Calculated properties

| crystal | symmetry | case | method | calculated E_g (direct) [eV] | experimental value |
|---|---|---|---|---|---|
| RbAgTl2BrCl3 | Pm | - | PBEsol | 2.419 | - |
| Ba3Ga2O6 | I4/mmm, #139 | in the Sr3Ga2O6 lattice | GW (G0W0@r2SCAN) | 3.347 | - |
| Ga2Te3 | P21/m, #11 | - | HSE06 | 0.552 | - |
| KLaGe2O6 | Imm2, #44 | - | HSE06 | 2.248 | - |
| wurtzite BAs | P63mc | at 16 GPa | DD-RSH-CAM | 3.513 | BAs (zinc blende, F-43m) at ambient pressure: smallest direct gap 4.12 eV (300 K, spectroscopic ellipsometry) |
| Ca2ZnO3 | Immm, #71 | - | r2SCAN | 3.616 | - |
| Mg2Zn2SSe3 | R3m, #160 | in the Cd2Zn2SSe3 lattice | HSE06 | 2.547 | - |
| H3OI | R3m, #160 | in the H3OBr lattice | HSE06+D3 | 5.321 | - |